Simulation summary

With r²SCAN+rVV10, we obtain for In3Ir (P4_2/mnm) a theoretical band gap of 0.00 eV. In experiments on it, the band gap is 0 eV (metallic, no gap). With r2SCAN meta-GGA, we obtain for TiV3 (P4/nmm) an energy of formation of 0.01 eV/atom. With r²SCAN+rVV10, we obtain for Au3InSb2 (Cmcm) a net moment of 0.00 μB/atom. Calculations on V4Ge2C (Pbam) with r2SCAN meta-GGA yield a volume of 12.8 Å³/atom. With r2SCAN meta-GGA, we obtain for Fe5Ga7Nd (Imm2) a bulk modulus of 109 GPa. Calculations on Cd2MgO4Zn (Imma) with HSE06 with spin-orbit coupling where it matters, averaged at 300 K, over all directions yield a mean hole mass in HSE06 of 0.93 mₑ. Calculations on SrPd3B (Pm-3m) with r2SCAN meta-GGA yield an energy of formation of -0.46 eV/atom. Calculations on Ba11O16PdSr4 (I4/mmm) with DFT (PBEsol) yield a density of 6.01 g/cm³ and an energy above competing phases of 115 meV/atom. Calculations on Zr(SO4)2 (Pnma) with G0W0@r²SCAN (with r²SCAN's spin-orbit coupling added) yield a theoretical least direct gap by G0W0 with spin-orbit coupling of 6.70 eV and a theoretical excess of the least direct gap over the band gap by G0W0 with spin-orbit coupling of 0.02 eV. Calculations on Ga6Ho(211) (P4/nbm) with r2SCAN meta-GGA (remark: perhaps lowered by a distortion) yield a surface energy of 0.86 J/m2. With r²SCAN+U, we obtain for CrMoO7V(10-1) (P-1) (on: anion) an adsorption energy of H on an anion of -0.48 eV. With r²SCANh, we obtain for IrO6Sc3 (R-3) a net moment of 0.00 μB/atom. With r²SCAN+rVV10, we obtain for C2H2N6 (P2_1/c) a density of 1.95 g/cm³, an energy above competing phases of 412 meV/atom and a cohesive energy of 4.61 eV/atom. With r²SCAN+rVV10, we obtain for the (11-20) surface of Na6ZnO4 (P63mc) a surface energy of 0.71 J/m2. Calculations on Sc2Mo3O12 (Pbcn) with r2SCAN meta-GGA yield a net moment of 0.00 μB/atom. With r2SCAN meta-GGA, we obtain for Co2La2Te (P6_3/mmc) a bulk modulus of 68 GPa. Calculations on Chevrel-phase Mo3Te4(2-1-13) with RPBE yield a work function of 4.97 eV. Calculations on a neutral vacancy on the oxygen sublattice (VO) in double perovskite La2LiO6Ru with r2SCAN meta-GGA yield a change of the net moment by a vacancy of 1.54 μB. With r²SCAN+D4, we obtain for rhombohedral Bi2Te3 (R-3m) a barrier to sliding of 2.36 meV/Å². With r2SCAN meta-GGA, we obtain for BiInO6Te (P321) an energy of formation of -1.43 eV/atom. With r²SCAN+rVV10, we obtain for BiTi5(40-1) (P2_1/m) a surface energy of 1.51 J/m2. With r²SCAN+U, we obtain for Fe2O5Sr3 (Immm) an energy of formation of -2.46 eV/atom. Calculations on Dy2MoO6(42-1) (C2/c) with r2SCAN meta-GGA (remark: 4f levels left out) yield an ionization energy of 6.51 eV. Calculations on Al4GeO8 (C2/m) with DD-RSH-CAM with spin-orbit coupling yield a theoretical excess of the least direct gap over the band gap by DD-RSH-CAM of 0.06 eV. With r2SCAN meta-GGA, we obtain for Cu2Ga2Se3S (C2) an electronic permittivity by r2SCAN of 8.92. Calculations on Bi2O9Si3 (P6_3/m) with r²SCAN0 yield a volume of 13.6 Å³/atom. Calculations on CuGaPd4 (Cmmm) with r2SCAN meta-GGA yield a density of 10.97 g/cm³, an energy above competing phases of -10 meV/atom, a cohesive energy of 4.25 eV/atom and a states at Fermi level of 0.33 per eV per atom. With HSE06 hybrid DFT, we obtain for MoO7Te2 (P2_1/c) an energy of formation of -1.32 eV/atom. Calculations on LaS4Th3 (C2/m) with r2SCAN meta-GGA yield a net moment of 0.00 μB/atom. With r2SCAN meta-GGA, we obtain for N4TiZr4 (C2/m) a net moment of 0.00 μB/atom. With r2SCAN meta-GGA, we obtain for FeSn4 (P4/mmm) an elongation of the equilibrium shape of 1.07, a flatness of the equilibrium shape of 1, a share of the equilibrium shape on its main form of face of 39 %, a mean surface energy of the equilibrium shape of 0.62 J/m², a formation energy of a 5 nm particle of 0.255 eV per atom and a sphericity of the equilibrium shape of 0.94. Calculations on Cu2OTi3(211) (P4_132) with r2SCAN meta-GGA yield a surface energy of 2.04 J/m2.